compound; symmetry; case; theory; remark; result; lab value
SrCaIrAuIn4; P1; -; vdW-DF-C09; -; electronic density of states near the Fermi level (within about 0.4 eV) 0.467 states/eV per atom; -
PbZnSSe; R3m; at 2 GPa; DFT-HSE06; -; computed band gap 0.9 eV; -
trigonal Ti3Re8Al; P3m1, No. 156; -; optB88-vdW; doubtful: the average over energy may be far from the value at the Fermi level itself, and can even change the other way; electronic density of states near the Fermi level (within about 0.4 eV) 0.830 states/eV per atom; -
tetragonal ZrRuFeSn; P4_2/mmc, No. 131; -; SevenNet-l3i5 (machine-learned potential); -; total energy with respect to the F-43m-ordered phase 9.614 meV/atom; -
tetragonal Na2LiPSe4; I-4, No. 82; -; DFT-PBEsol; -; effective mass of electrons 0.86 m0; -
orthorhombic Fe4Co2PdNi3; Amm2, No. 38; -; PET-OMat-S (machine-learned potential); -; K0 158 GPa; -
NbP2; C2/m; -3% biaxial strain in the (010) plane; vdW-DF; -; "E(ε) − E(0) 33.34 meV/atom; mean in-plane stress σ∥ (positive = tensile) -10.92 GPa"; -
tetragonal Mg3NbAu4; P4/mmm, No. 123; -; DFT-HSE06; -; lowest optical phonon frequency at Γ (imaginary shown as negative) 46.82 cm-1; -
1T-molybdenum(IV) selenide; -; -; PBEsol+DMFT; -; "largest long-lived d-shell local moment in the paramagnetic state 0.120 μ_B; largest instantaneous d-shell moment m_inst 1.797 μ_B; QP mass enhancement 1.123"; -
rhombohedral HgInSbSe; R3m, No. 160; in the unit cell of CdInSbSe; SevenNet-l3i5 (machine-learned potential); -; "C44 11.85 GPa; ν_VRH 0.360; polycrystalline longitudinal sound velocity 3.025 km/s; transverse acoustic velocity vT in polycrystalline form 1.416 km/s; θD from elastic constants 147.0 K"; -
monoclinic LiNb13O33; C2/m, No. 12; strained +2.25% in shear between [100] and [010]; DFT-HSE06; doubtful: the cells may differ in a second way, such as a distortion that only some of them made, so their differences needn't come from the stated change; ⟨dNN⟩ 1.858 Å; -
orthorhombic Ni5B2; Cmmm, No. 65; -; mBEEF; doubtful: it includes the strain energy of another functional's geometry; enthalpy of formation -0.1 eV per atom; -
Fe3Si2; R-3m; -; PBEsol+SOC; -; "electronic density of states near the Fermi level (within about 0.2 eV) 0.736 states/eV per atom; max. atomic spin moment ms 1.571 μ_B; maximum absolute local orbital moment 0.047 μ_B"; -
orthorhombic RhNiPt2Al4; Imm2, No. 44; under uniaxial strain of -2.4% in the [010] direction, other dimensions fixed; HSEsol; -; electronic density of states near the Fermi level (within about 0.4 eV) 0.314 states/eV per atom; -
monoclinic C8H8N2O2; C2/c, No. 15; -; r²SCAN+D3(BJ); doubtful; "unit-cell edge length a 9.954 Å; unit-cell edge length b 10.89 Å"; a = 10.186, b = 11.051, c = 7.654 Å (133 K, on the paper's own axes)
tetragonal Ca2LiZn3Al4; P-4m2, No. 115; -; DFT-PBEsol; -; mean atomic volume 19 Å^3/atom; -